Calculations on AlZn3NaS5 [P212121] with hybrid DFT (HSE06) yield a calculated Eg of 3.84 eV. With DFT (PBEsol), we obtain for a (010)-oriented Nb3TaN5 surface [Cm] a surface energy of 1.46 J/m^2. With DFT (r2SCAN), we obtain for a (10-11)-oriented Hg2Pd9Ca surface [R-3m] a surface energy of 1.16 J/m^2. With DFT (r2SCAN), we obtain for a (001)-oriented Pt3Pd4Ni2 surface [I4mm] a surface energy of 1.68 J/m^2. With DFT (r2SCAN), we obtain for Na2BiNbO6 [R3] a bulk modulus B of 74 GPa. With hybrid DFT (HSE06), we obtain for the point defect V_O^0 in Be2LiBO4 [I-42m] (oxygen-rich environment) an energy of formation of 7.33 eV. With DFT (PBEsol), we obtain for the point defect V_Cu^0 in Au3CuPa2 [Fmmm] (copper-rich environment) an energy of formation of 1.32 eV. Calculations on a (01-12)-oriented Sc2AgKO4 surface [P-3m1] with r2SCAN+rVV10 yield a surface energy of 0.90 J/m^2. Calculations on Zr5Au2N4 [R-3m] with DFT (r2SCAN) yield a bulk modulus B of 197 GPa. Calculations on AlGe14Si [F-43m] with DFT (r2SCAN) yield an E_f of 0.03 eV/atom. Calculations on a substitutional vanadium impurity at the Be site in WBe3N4 [Pmn21] with the study of a defect (r2SCAN, against HSE06's band edges) yield a mid-gap defect formation energy in the most favourable chemical-potential limit of 1.50 eV. With DFT (r2SCAN), we obtain for VCaTlO5 [C2/c] a D_calc of 5.60 g/cm3, an energy relative to competing phases of 40 meV/atom and a cohesion energy of 5.16 eV/atom. With DFT (r2SCAN), we obtain for the (332) surface of Cr2B [I4/mcm] (no spin) a surface energy of 3.84 J/m^2. Calculations on Zr2AuC [P63/mmc] with DFT (r2SCAN) yield a D_calc of 9.56 g/cm3, an energy relative to competing phases of 76 meV/atom, a cohesion energy of 6.36 eV/atom and a density of states at the Fermi energy of 0.87 per eV per atom. Calculations on a (221)-oriented Pt2Ho3 surface [P4/mbm] with DFT (r2SCAN) yield a work function Φ of 3.22 eV. With r2SCAN+rVV10, we obtain for KSc3SnS6 [P21/m] an E_f of -1.82 eV/atom. With DFT (r2SCAN), we obtain for Sn2CuCoY2 [P21/m] a bulk modulus B of 81 GPa. Calculations on CaCs2I4 [I4/mmm] with DFT (r2SCAN) yield a net magnetization of 0.00 μB/atom. With DFT (r2SCAN), we obtain for Cu3NaO4 [Pmmm] a D_calc of 5.36 g/cm3, an energy relative to competing phases of 7 meV/atom, a cohesion energy of 3.97 eV/atom and a density of states at the Fermi energy of 0.25 per eV per atom. With DFT (r2SCAN), we obtain for a (101)-oriented MnLiSe2 surface [I-42d] (terminated at a different atomic plane) a surface energy of 0.44 J/m^2. Calculations on SF8 [P-1] with hybrid DFT (HSE06) yield a calculated Eg of 6.95 eV. Calculations on SiO2 [C2/m] with hybrid DFT (HSE06) yield a calculated Eg of 7.34 eV. As measured, SiO2 (amorphous, fused silica) has a band gap of 9.0 eV (298 K). With hybrid DFT (HSE06), we obtain for Cs4Na2Gd2H3F9 [Pm-3m] a calculated Eg of 4.51 eV. With hybrid DFT (HSE06), we obtain for Ra3Ge2Si2Se [Ima2] a calculated smallest direct gap of 1.25 eV and a calculated SOC-corrected band gap of 1.25 eV. Calculations on V2Sr3O8 [R-3m] with DFT (r2SCAN) yield a D_calc of 4.48 g/cm3, an energy relative to competing phases of -89 meV/atom and a cohesion energy of 5.99 eV/atom. Calculations on Be3B2O3N2 [R3m] with DFT (r2SCAN) yield a net magnetization of 0.00 μB/atom. With r2SCAN+rVV10, we obtain for Bi2AgTe4 [C2/m] an E_f of -0.16 eV/atom. Calculations on a (11-21)-oriented Ta2LiS6 surface [P-31m] with r2SCAN+D4 yield a surface energy of 0.28 J/m^2. With r2SCAN+U, we obtain for Fe2O3 [Pna21] an average volume per atom of 10.7 Å^3/atom. When it is measured, the volume is 10.56 Å³/atom (diffraction). With DFT (r2SCAN), we obtain for TaSc2C2Br [P-3m1] a bulk modulus B of 135 GPa. Calculations on NbSnCrO6 [P42nm] with DFT (r2SCAN) yield an E_f of -2.40 eV/atom. With r2SCAN+rVV10, we obtain for WNb3Se8 [Cm] an average volume per atom of 21.9 Å^3/atom.